Calculated properties

Formula & Space group & Case & Method & Remark & Result & experiment \\
\hline
VTaTiC3 & #156 & - & DFT (r2SCAN) & - & ρ_calc 8.67 g/cm³; formation energy ΔEcp relative to the most competing phases 63 meV per atom; energy of cohesion 7.44 eV atom⁻¹; Fermi-level density of states 0.31 per eV per atom & - \\
AuCuAgY3Te6 & #143 & temperature: 900, bands: hse06, carriers: holes, doping: 19 & strained cells' stresses (r²SCAN) & - & longitudinal (P-wave) modulus fed into AMSET 75 GPa & - \\
HfLu4Ge2O12 & #12 & - & hybrid DFT (HSE06) & - & calculated lowest direct bandgap 5.99 eV; calculated band gap in the presence of spin-orbit coupling 5.95 eV; ρ_calc 9.06 g/cm³; formation energy ΔEcp relative to the most competing phases 7 meV per atom & - \\
Ga5N4 & #6 & - & DFT (r2SCAN) & - & heat of formation -0.49 eV atom⁻¹ & - \\
Cu2HgO2 & C2/m & (11-1) surface & r²SCAN+U & - & E_surf 0.38 J/m^2 & - \\
Ru6Ti6AsP5 & #189 & spin-orbit: if heavy & DFT (r2SCAN) & - & logarithmic moment ω_log of the Eliashberg spectral function at the r2SCAN level, after any spin-orbit correction 15.9 meV; London magnetic penetration depth of the defect-free crystal (r2SCAN plus any SOC correction) 150 nm; r2SCAN superconducting coherence length in the clean limit, including any spin-orbit correction 2 nm; relative spread of the superconducting gap over the Fermi surface (r2SCAN, with any SOC correction) 23 %; λ⟨ω²⟩ (r2SCAN, with any SOC correction) 839 meV² & - \\
zinc-blende BN & - & temperature: 300, grain: 2 & r²SCAN+rVV10 & - & r2SCAN-BTE phonon thermal conductivity at 300 K, maximised over all directions 867.82 W m⁻¹ K⁻¹; average lattice thermal conductivity κL at 300 K without isotope scattering (Boltzmann transport equation, r2SCAN) 1912.05 W m⁻¹ K⁻¹; fractional four-phonon contribution to the inverse lifetime of heat-carrying phonons at 300 K from Boltzmann transport theory at the r2SCAN level 1.0 %; r2SCAN BTE mean free path Λ50 at 50% thermal conductivity accumulation at 300 K 324.8 nm; κL along a at 300 K (BTE, r2SCAN) 867.82 W m⁻¹ K⁻¹; b-axis lattice thermal conductivity at 300 K from the Boltzmann transport equation with r2SCAN 867.82 W m⁻¹ K⁻¹ & thermal conductivity 6 W/(cm K) (cubic, polycrystal) \\
MnP-type PtSi & - & - & DFT (r2SCAN) & - & cell volume per atom 15.1 Å3/atom & volume 14.79 Å³/atom (diffraction) \\
AlSrLiSb2 & #156 & - & DFT (r2SCAN) & - & heat of formation -0.77 eV atom⁻¹ & - \\
orthorhombic Mo2C & - & - & DFT (LDA) & - & heat of formation -0.20 eV atom⁻¹ & formation enthalpy -52.3 kJ/mol (orthorhombic, 298 K) \\
Er2O2S & #164 & - & hybrid DFT (HSE06) & 4f levels left out & calculated lowest direct bandgap 4.29 eV & - \\
PbCs2Ge & #122 & temperature: 300, mass of: Pb, mass: 72.6 & Boltzmann equation in r²SCAN, with Pb's mass set to 72.6 & - & relative coherence contribution to the lattice thermal conductivity at 300 K (BTE, r2SCAN, one element's mass changed) 51.17 %; 4-phonon to total scattering rate ratio τ_4ph⁻¹/τ_tot⁻¹ for heat-carrying modes with one element's mass rescaled (phonon BTE, r2SCAN, 300 K) 10.4 %; Λ50 at 300 K (phonon BTE, r2SCAN, mass of one element changed) 13.0 nm; κph,a (300 K, r2SCAN BTE, modified mass for one atomic species) 0.24 W m⁻¹ K⁻¹; b-direction κph at 300 K from the Peierls–Boltzmann equation at the r²SCAN level, with one element assigned a different atomic mass 0.24 W m⁻¹ K⁻¹; c-axis lattice thermal conductivity at 300 K from the Boltzmann transport equation in r2SCAN with the atomic mass of one element altered 0.21 W m⁻¹ K⁻¹ & - \\
Bi2Mg3 & #206 & - & DFT (r2SCAN) & - & incompressibility 36 GPa & Bi2Mg3 (P-3m1): bulk modulus 38.4 GPa (resonant ultrasound spectroscopy) \\
Nb2SiTe4 & P21/c & temperature: 300 & r²SCAN+rVV10 & - & r2SCAN-BTE phonon thermal conductivity at 300 K, maximised over all directions 18.67 W m⁻¹ K⁻¹; average lattice thermal conductivity κL at 300 K without isotope scattering (Boltzmann transport equation, r2SCAN) 12.87 W m⁻¹ K⁻¹; fractional four-phonon contribution to the inverse lifetime of heat-carrying phonons at 300 K from Boltzmann transport theory at the r2SCAN level 2.3 %; r2SCAN BTE mean free path Λ50 at 50% thermal conductivity accumulation at 300 K 121.3 nm; κL along a at 300 K (BTE, r2SCAN) 3.04 W m⁻¹ K⁻¹; b-axis lattice thermal conductivity at 300 K from the Boltzmann transport equation with r2SCAN 17.27 W m⁻¹ K⁻¹ & - \\
In2Re7Y3 & #166 & - & DFT (r2SCAN) & - & ρ_calc 13.08 g/cm³; formation energy ΔEcp relative to the most competing phases 221 meV per atom; energy of cohesion 5.88 eV atom⁻¹; Fermi-level density of states 0.62 per eV per atom & - \\
GaCrB2O6 & #148 & temperature: 300, grain: 20 & DFT (r2SCAN) & without scattering by spins & r2SCAN-BTE phonon thermal conductivity at 300 K, maximised over all directions 24.20 W m⁻¹ K⁻¹; average lattice thermal conductivity κL at 300 K without isotope scattering (Boltzmann transport equation, r2SCAN) 23.75 W m⁻¹ K⁻¹; κL along a at 300 K (BTE, r2SCAN) 24.20 W m⁻¹ K⁻¹; b-axis lattice thermal conductivity at 300 K from the Boltzmann transport equation with r2SCAN 24.20 W m⁻¹ K⁻¹; lattice contribution to the c-axis thermal conductivity at 300 K from Boltzmann transport theory at the r2SCAN level 21.41 W m⁻¹ K⁻¹ & - \\